First-principles data

ordered GeS0.25Se0.25Te0.5 (R-3m, #166) / PET-MAD-S 1.6 (machine-learned potential) / volume: 23.9 A^3/atom
LaPt2GaGe (I4mm) / OFR2 / volume: 19.2 A^3/atom
Mg4AuCu (I422, #97) / r2SCAN+SOC / volume: 18.8 A^3/atom
PbGe2Si5 (P3m1) / vdW-DF-cx / volume: 23.0 A^3/atom
SnHfO3 (R3m), -3% biaxial strain in the (0001) plane / mBEEF / volume: 13.8 A^3/atom
CaMnF6 (R-3, #148), +1.5% equibiaxial strain in (0001) / SevenNet-l3i5 (machine-learned potential) / volume: 17.1 A^3/atom
C2H3AuClN (P21/m, #11) / rVV10 / volume: 13.9 A^3/atom
Ba2Pd (I4/mmm) / r2SCAN / volume: 40.3 A^3/atom
SnSe (P21/m, #11) / rVV10 / volume: 28.5 A^3/atom [measured: SnSe (Fm-3m): volume 27.27 Å³/atom (diffraction)]
Pb3S2Se (P-3m1, #164) / LDA / volume: 25.7 A^3/atom
BaTiO3 (Amm2) / SG4 / volume: 12.7 A^3/atom [measured: volume 12.85 Å³/atom (diffraction)]
CdO (P3m1, #156) / r2SCAN+D3(BJ)-ATM / volume: 16.2 A^3/atom [measured: CdO (Fm-3m): volume 12.94 Å³/atom (diffraction)]